First-principles data

* HfZr2N3 (hafnium zirconium nitride) (P21/m, #11): TPSS density of states within about 0.4 eV of the Fermi level 0.315 states/eV per atom
* MnCd7As16 (C2), close pair: HSE06 shortest distance between the two Mn atoms 4.205 Å
* AsAuC2Ti4 (P-6m2, #187): PET-OMat-S (machine-learned potential) shear modulus (Hill average) 69.05 GPa, Young's modulus (Hill average) 180.7 GPa, elastic constant C11 236.9 GPa, elastic constant C12 102.7 GPa, elastic constant C13 118.9 GPa, elastic constant C33 268.0 GPa
* rocksalt OZn, Na_Zn, 1 in 27: PBE0-1/3 (remark: doubtful: the k-mesh, or the interpolation on it, may be too coarse) computed widest gap near the Fermi level 3.708 eV; vs experiment: undoped OZn (P63mc): band gap 3.4 eV